First-principles data

## CdIn2Te4 (Ama2, no. 40)
r²SCAN results
calculated band gap E_g: 0.72 eV
lab value: CdIn2Te4 (I-4): band gap = 1.26 eV

## Bi4PO4Br (C2/m, no. 12)
MACE-MPA-0 (machine-learned potential) results
frequency of the lowest Γ-point optical mode (negative values denote imaginary frequencies): -57.17 1/cm